DFT results

compound	symmetry	system	experimental value	theory	remark	result
CaAlB3O7	Cmme	-	a = 7.97, b = 11.722, c = 4.374 Å (diffraction, on the paper's own axes)	hybrid DFT (HSE06)	-	lattice parameter along the a axis 7.949 Å; lattice parameter b 11.70 Å; c-axis length 4.368 Å
trigonal NbWSi2C4	P3m1	V_W^0, cell size N_atoms = 32	-	vdW-DF-C09	-	density of states N(E) averaged over approximately E_F ± 0.4 eV 0.299 states/eV per atom
monoclinic Hf3NiSi3	C2/m	Ge_Si (next to 7 Hf, 1 Ni and 1 Si), substituted fraction x = 1/18	-	SCAN+rVV10	-	density of states N(E) averaged over approximately E_F ± 0.4 eV 0.417 states/eV per atom
(110) tetragonal PdNi2Al3 surface	P4/mmm	8.2 Å slab	-	HSE03	-	work function 4.79 eV
hexagonal Y3Ir2In4	P-6	V_Y^0, 27-atom host supercell, chemical potentials taken from the elemental phases	-	hybrid DFT (HSE06)	doubtful: it includes the strain energy of another functional's geometry	E_form 3.87 eV
trigonal Nb2Mo6CN7	P3m1	-	-	PET-OMat-S (machine-learned potential)	-	C44 235.6 GPa; ν (Hill average) 0.236
TiVAl2	-	(100) slab, thickness ≈ 8 Å, indexed as {110} in the underlying tetragonal cell	-	DFT (r2SCAN)	-	work function 4.25 eV
Sr2Cu2CoO2S2	I4/mmm	-	ordered moment = 3.81 μB (for Co, powder neutron diffraction)	DFT (r2SCAN)	doubtful: the run may have ended in a false, metastable or unconverged electronic or spin state	density of states N(E) averaged over approximately E_F ± 0.2 eV 0.242 states/eV per atom; spin polarisation near the Fermi level -75.84 %; maximum site-projected spin moment 2.017 μ_B
monoclinic CoNi2Pt2	C2	-	-	DFT (PBEsol)	-	density of states N(E) averaged over approximately E_F ± 0.4 eV 1.329 states/eV per atom; spin polarisation near the Fermi level -44.87 %; maximum site-projected spin moment 1.818 μ_B
ZrPd2Au	I4/mmm	Cu substituting for Pd, 1 in 16	-	DFT (PBEsol)	-	density of states N(E) averaged over approximately E_F ± 0.4 eV 0.356 states/eV per atom
MoZnInF6	P312	neutral H interstitial, 27-atom cell	-	DFT-LDA	-	total spin moment m_s of the cell 8 μ_B; maximum site-projected spin moment 2.382 μ_B
tetragonal Ni9Ge2As	P4/mmm	In_Ge, substituted fraction x = 1/8	-	MACE-MPA-0 (machine-learned potential)	-	energy of substitution 0.98 eV
RhPt4Al5	P4/m	-	-	hybrid DFT (HSE06)	-	density of states N(E) averaged over approximately E_F ± 0.4 eV 0.277 states/eV per atom
tetragonal FeCo2Pt	P4mm	-	-	hybrid DFT (HSE06)	-	calculated band gap 0.00 eV
monoclinic Bi2Se3O10	C2/c	Au_Se (4-fold site), substituted fraction x = 1/6	-	hybrid DFT (HSE06)	doubtful: it includes the strain energy of another functional's geometry	energy of substitution 7.48 eV
cubic Ta3Sn	Pm-3n	-	-	r2SCAN+SOC	-	density of states N(E) averaged over approximately E_F ± 0.4 eV 0.969 states/eV per atom
(0001) rhombohedral Sc2Pd2Sn surface	R-3m	14.7 Å slab	-	rMS-RPBEl	-	calculated band gap 0.00 eV
ferropseudobrookite (iron dititanate)	-	(001) slab, 5.0 Å slab	-	hybrid DFT (HSE06)	-	avg. NN distance r_NN 1.806 Å; film thickness measured between the outermost atomic centers 4.169 Å; closest atom–atom distance 1.669 Å
(001) monoclinic Pd2AsTe surface	P21/c	8.6 Å slab	-	hybrid DFT (HSE06)	-	work function 4.88 eV
HgGeSe	P3m1	Ga substituting for Hg, 25% Ga	-	DFT (PBEsol)	-	lattice parameter along the a axis 3.840 Å; c-axis length 5.302 Å; mean dopant-site bond length (CN = 6) 2.877 Å; relative variation of the volume per atom -3.353 %
LaH2I	P-3m1	-	-	HSE06+D3	-	calculated minimum direct band gap 3.448 eV; hole effective mass (harmonic mean over directions) 0.994 m₀
trigonal Ba3InSb2O9	P-3m1	V_Sb^0, 45-atom host supercell, chemical potentials taken from the elemental phases	-	DFT (r2SCAN)	doubtful	E_form 5.41 eV
Y5PdAl4	P4/mmm	(110) surface, 7.5 Å film	-	r2SCAN+SOC	-	density of states N(E) averaged over approximately E_F ± 0.2 eV 0.973 states/eV per atom
rhombohedral Y4Cu2ZnGa	R-3m	Pb_Ga, substituted fraction x = 1/4	-	DFT-LDA	doubtful: it includes the strain energy of another functional's geometry	energy of substitution 0.13 eV
rhombohedral RbIrTe2	R-3m	-	-	DFT (PBEsol)	-	electron effective mass 0.21 m₀
tetragonal InGa5Al2N8	P-4m2	-	-	DFT (r2SCAN)	-	lattice parameter along the a axis 6.406 Å; c-axis length 4.521 Å
(10-11) rhombohedral RuPt surface	R-3m	4.7 Å slab	-	hybrid DFT (HSE06)	doubtful: it includes the strain energy of another functional's geometry	specific surface energy 2.33 J/m²
La2Ni2Ga	Cmmm	(100) surface, 9.8 Å film	-	PET-OMat-S (machine-learned potential)	-	specific surface energy 0.96 J/m²
antifluorite magnesium silicide	-	-	volume = 21.22 Å³/atom (diffraction)	DFT (r2SCAN)	-	atomic volume 21.2 Å3/atom
SnGe2Si5	P-42m	-	-	GFN1-xTB (tight binding)	-	K_0 79 GPa
(010) orthorhombic Bi2InSbTe6 surface	Imm2	12.7 Å slab	-	DFT (PBEsol)	doubtful: the cells may differ in a second way, such as a distortion that only some of them made, so their differences needn't come from the stated change	specific surface energy 0.23 J/m²
(001) orthorhombic RuRh5Al6 surface	Immm	12.6 Å slab	-	DFT (r2SCAN)	-	specific surface energy 2.24 J/m²